First-principles data

rhombohedral LaCuO3 by r²SCAN+U -> total magnetic moment per atom 0.0 Bohr magnetons per atom
TaGe (Pnma), spin-orbit: if heavy by the Boltzmann equation for a metal (on r²SCAN's electron-phonon coupling, with PBEsol's spin-orbit correction) -> resistivity due to electron-phonon scattering at 300 K 139.98 μΩ-cm, lowest principal value of ρ_e-ph at 300 K from r2SCAN with any correction for spin-orbit interaction 128.22 μΩ-cm, ρ_max/ρ_min over directions (r2SCAN, SOC-corrected where applicable) 1.26, electron λ_mfp (300 K, r2SCAN, any SOC correction applied) 1.2 nm, Drude relaxation time at 300 K (r2SCAN, with any spin-orbit correction) 2.7 fs, r2SCAN square-wire resistivity ρ (w = 8 nm, T = 300 K, any SOC correction included) 142.6 μΩ-cm
Mg2MnGa3 (Cmcm) by r²SCAN -> shear modulus μ 41 GPa, E-modulus 102 GPa
Cu2HgSiTe3S (Cm) by HSE06 -> computed band gap 0.8 eV
Mn3FeGe2 (Amm2) by r²SCAN -> theoretical density 7.30 g/cm³, energy above the convex hull of competing phases 81 meV/atom, cohesive energy 3.77 eV/atom, Fermi-level density of states 0.43 per eV per atom
InAsO3 (R3m) by PBE0 (remark: without LO-TO splitting) -> highest Γ-point phonon frequency 776 cm⁻¹
IrCu (R-3m) by Meep, on r²SCAN -> wire-grid polarizer extinction ratio at 365 nm 28.2 dB, transmission of the wire grid at 365 nm 69 %
In2GeS (I-42d), temperature: 600, carriers: holes, doping: 19 by AMSET, without screening, in r²SCAN with spin-orbit coupling -> p-type carrier mobility at 600 K computed with AMSET 13 cm²/Vs, p-type Seebeck coefficient S (10¹⁹ cm⁻³, 600 K, AMSET) 503 μV/K, AMSET power factor S²σ at optimal hole doping at 600 K 37.3 μW/(cm K²)
ScGaTe3 (Cmc21) by r²SCAN+rVV10 -> phononic thermal conductivity κ_ph parallel to the crystallographic a axis at 300 K from the BTE at the r2SCAN level 5.70 W/(m K), r2SCAN lattice thermal conductivity κ_L in the b direction at 300 K from the phonon Boltzmann equation 0.75 W/(m K), r2SCAN BTE lattice thermal conductivity along c at 300 K 3.56 W/(m K), phonon mean free path at 50% cumulative lattice thermal conductivity at 300 K (BTE, r2SCAN) 53.9 nm, isotopically pure average lattice thermal conductivity at 300 K (r2SCAN, BTE) 3.39 W/(m K), proportion of heat-carrying phonon scattering due to four-phonon interactions in an r2SCAN BTE calculation at 300 K 8.5 %
Sb2S3 (P21/c) by r²SCAN+rVV10 -> bulk modulus B 20 GPa; vs measured: Sb2S3 (Pnma): bulk modulus = 27.2 GPa (300 K, synchrotron powder XRD)
Sc3SbO (Pm-3m), (310) face by r²SCAN+rVV10 -> electron work function 3.3 eV
Ca2Au7Al3 (P-6m2), (11-20) face by r²SCAN -> E_surf 0.8 J m⁻²
Sr3Cr2S6 (R-3c) by Boltzmann equation in r²SCAN -> coherence fraction κ_C/(κ_P + κ_C) at 300 K from r2SCAN BTE calculations 13.23 %, mean relative phonon linewidth at 300 K (r2SCAN) 2.1 %
Ba3Fe2WO9 (P63mc) by r²SCAN+U, with HSE06's ε∞ -> static ε_r 27
Sc3BO6 (Pnma), (011) surface by r²SCAN+rVV10 -> E_surf 1.7 J m⁻²
Mn3WO6 (R-3) by r²SCAN -> theoretical density 6.31 g/cm³, energy above the convex hull of competing phases 29 meV/atom, cohesive energy 5.59 eV/atom
Ba2(CN2)F2 (P-3m1) by r²SCAN -> formation energy -2.3 eV/atom
Mn5ZnGa4 (P4/mmm) by Meep, on r²SCAN -> wire-grid polarizer extinction ratio at 193 nm 20.3 dB, transmission of the wire grid at 193 nm 34 %
Cd4TeSeS2 (I-42m) by HSE06 -> total magnetic moment per atom 0.0 Bohr magnetons per atom
Ni3(PO4)(P2O7) (P21/c), (100) surface by r²SCAN -> electron work function 8.5 eV
Gd4Au2O9 (Pbcn), compare: elements by RPBE -> V_0 (RPBE) 14.56 Å³ per atom, ΔE_f (RPBE) -2.231 eV/atom, maximum atomic moment m_max at the RPBE level 6.81 μ_B; vs measured: volume = 14.50 Å³/atom (diffraction)
BaIn2P2 (P21/m) by r²SCAN+rVV10 -> average volume per atom 27 Å³ per atom; vs measured: volume = 26.92 Å³/atom (90 K, diffraction)
CdO (Pm-3m) by PBE0 -> formation energy -0.6 eV/atom; vs measured: CdO (monteponite, Fm-3m): formation enthalpy = -258.2 kJ/mol
CuGa2AsTe2 (I-4m2), temperature: 300 by HSE06 -> HSE06 BTE lattice thermal conductivity κ_L in the best-conducting direction at 300 K 13.83 W/(m K), isotopically pure mean κ_L at 300 K (HSE06, BTE) 12.08 W/(m K), four-phonon scattering rate normalized to the total rate for heat-carrying phonons at 300 K (BTE at the HSE06 level) 14.4 %, κ-weighted median phonon MFP (HSE06, BTE, 300 K) 109.4 nm, 300 K lattice thermal conductivity (LTC) along a from the Peierls–Boltzmann equation using HSE06 13.83 W/(m K), κ_L along b at 300 K (BTE, HSE06) 13.83 W/(m K)
Ba3In (P63/m) by r²SCAN -> average volume per atom 48 Å³ per atom
Li2Nb4O11 (C2/c) by r²SCANh (remark: without LO-TO splitting) -> highest Γ-point phonon frequency 883 cm⁻¹
Cu2InS3 (Cc) by r²SCAN+rVV10 -> bulk modulus B 82 GPa
Cd2SnSiP4 (I-4) by full matrix elements in PBEsol, on HSE06's bands -> full-matrix-element hole mobility 130 cm²/Vs
Mo2Fe3Si (R-3m) by OFR2 -> average volume per atom 12 Å³ per atom
AgZn2InS4 (I-42m), (001) face by r²SCAN -> E_surf 0.6 J m⁻²
Sr2CuSi3 (Fmmm), (110) face by r²SCAN -> E_surf 1.0 J m⁻²
ZrOTe (P4/nmm) by r²SCAN+rVV10 -> phononic thermal conductivity κ_ph parallel to the crystallographic a axis at 300 K from the BTE at the r2SCAN level 13.55 W/(m K), r2SCAN lattice thermal conductivity κ_L in the b direction at 300 K from the phonon Boltzmann equation 13.55 W/(m K), r2SCAN BTE lattice thermal conductivity along c at 300 K 2.09 W/(m K), phonon mean free path at 50% cumulative lattice thermal conductivity at 300 K (BTE, r2SCAN) 56.1 nm, isotopically pure average lattice thermal conductivity at 300 K (r2SCAN, BTE) 9.93 W/(m K), proportion of heat-carrying phonon scattering due to four-phonon interactions in an r2SCAN BTE calculation at 300 K 4.0 %